MACE-MPA-0 (machine-learned potential) gives orthorhombic CoMnCSe [Pmn21] a volume of 12.3 Å³ per atom.
revPBE predicts that fluorite-type CoSi2 (+1% biaxial strain in the (001) plane) has a volume of 13.1 Å³ per atom. Experimentally, unstrained CoSi2 (Fm-3m) has a volume of 12.87 Å³/atom (diffraction).
PET-MAD-S 1.6 (machine-learned potential) gives anatase (TiO2) (+2% biaxial strain in the (001) plane) a volume of 11.5 Å³ per atom. In the lab, unstrained TiO2 (I41/amd) shows a volume of 11.36 Å³/atom (diffraction).
DFT (PBEsol) gives yavapaiite-type BaGeP2O8 a volume of 13.1 Å³ per atom. Experiment gives BaGeP2O8 (C2/m) a volume of 12.95 Å³/atom (293 K, diffraction).